First-principles data

[rev-vdW-DF2] antifluorite Be2B [Fm-3m]: E_form = 0.02 eV per atom; vs experiment: formation enthalpy -16.7 kcal/mol (298 K)
[HSE06, corrected for spin-orbit coupling] A15 Ti₃Ir: E_form = -0.64 eV per atom
[BEEF-vdW] Heusler Ni₂HfAl [Fm-3m]: E_form = -0.63 eV per atom; vs experiment: formation enthalpy -232.8 kJ/mol (high-temperature direct synthesis calorimetry)
[MACE-MPA-0 (a learned potential that was trained on PBE), at its own relaxed structure and not DFT's] CeN [Fm-3m]: E_form = -1.50 eV per atom; vs experiment: formation enthalpy -78.2 kcal/mol (298 K)
[optB86b-vdW] chalcopyrite AgGaSe₂ [I-42d]: E_form = -0.40 eV per atom; vs experiment: formation enthalpy -239.4 kJ/mol (298 K, EMF)
[HSE06] rock-salt TaC: E_form = -0.71 eV per atom; vs experiment: formation enthalpy -35 kcal/mol, or -0.759 eV/atom (298 K)
[LDA] BaZnP₂O₇ [P-1]: E_form = -2.73 eV per atom
[HSEsol] UO [Fm-3m]: E_form = -2.64 eV per atom
[vdW-DF-cx] defect chalcopyrite ZnGa2S4 [I-4]: E_form = -0.77 eV per atom
[PBE0] Ag₂PdO₂ [Immm]: E_form = -0.23 eV per atom
[r2SCAN-L] vacancy-ordered double perovskite Cs₂TeBr₆ [Fm-3m]: E_form = -1.19 eV per atom
[BLYP] Cr₂SiO₄ [Fddd]: E_form = -2.09 eV per atom
[revPBE+D3] trigonal Cs₃Sb₂Cl₉ [P321]: E_form = -1.59 eV per atom
[HSE06] type-I clathrate K₄Si₂₃: E_form = 0.01 eV per atom
[optB86b-vdW] Li₂EuGeS₄ [I-42m]: E_form = -1.31 eV per atom
[PBE] pyrite-type OsTe₂: E_form = -0.05 eV per atom
[BEEF-vdW] Sc₅Ge₃ [P6₃/mcm]: E_form = -0.81 eV per atom
[PBE] Li₂In₂GeS₆ [Cc]: E_form = -0.77 eV per atom
[r2SCAN+rVV10] Pb₂O₃ [P2₁/c]: E_form = -1.15 eV per atom; vs experiment: formation enthalpy -1.019 eV/atom (298 K)
[revPBE] A15 V₃Ir [Pm-3n]: E_form = -0.50 eV per atom
[r2SCAN+D3] pyrite-type RhSe₂ [Pa-3]: E_form = -0.48 eV per atom
[revPBE] sulvanite Cu₃NbSe₄: E_form = -0.51 eV per atom
[PBEsol] bertrandite (Be₄Si₂O₇(OH)₂): E_form = -2.54 eV per atom
[vdW-DF3-opt2] NaBaP₃O₉ [P2₁2₁2₁]: E_form = -2.55 eV per atom